formula  space group  experimental value  functional  V/N [Å3/atom]
stannite-type Cu$_{2}$S$_{4}$SnZn  -  Cu2S4SnZn (I-4): volume = 20.02 Å³/atom (293 K, diffraction)  HSEsol  19.4
MoS$_{3}$TeW  Cm  -  r2SCAN+D3(BJ)  19.9
FeTi$_{3}$  C2/m  -  PBEsol  14.3
CdHg4S4Te  I-4m2  -  PBEsol  26.9
rock-salt KCl  Fm-3m  volume = 31.15 Å³/atom (diffraction)  PET-OMAD-S (machine-learned potential)  30.4
BTi$_{2}$  C2/m  -  mBEEF  12.9
TiTaW2  F-43m  -  MACE-MPA-0 (machine-learned potential)  16.6
CaF$_{2}$  Fm-3m  volume = 13.59 Å³/atom (298 K, diffraction)  LDA  12.7